Experiment gives ZrSe2 (P-3m1) a band gap of 1.1 eV (film, doped, 1 layer, 300 K, ARPES). Calculations on a 2D sheet of hexagonal ZrSe2 (zirconium diselenide) in P-6m2, no. 187 (layer number N = 1) with HSE03 yield a computed band gap of 1.34 eV.